r²SCAN gives Au1 Ca2 Co3 in R-3m (+2% (10-10) biaxial strain) a cell length c of 14.21 Å, a volumetric mass density of 7.149 g cm⁻³, a mean nearest-neighbour distance of 2.706 Å, a shortest Co nearest-neighbour distance of 2.514 Å, a maximum first-shell Co–neighbour separation r<sub>max</sub> of 3.393 Å and a (10-10) out-of-plane strain of -1.329 %. r²SCAN predicts that Ga1 Ni1 Ti1 in P-62m (-0.5% (10-10) biaxial strain) has a cell length c of 3.102 Å, a volumetric mass density of 7.206 g cm⁻³, a mean nearest-neighbour distance of 2.478 Å, a shortest Ga nearest-neighbour distance of 2.400 Å, a maximum first-shell Ga–neighbour separation r<sub>max</sub> of 2.479 Å and a (10-10) out-of-plane strain of 0.413 %. In experiments on unstrained Ga1 Ni1 Ti1 (P-62m), a = 6.798, c = 3.167 Å (diffraction).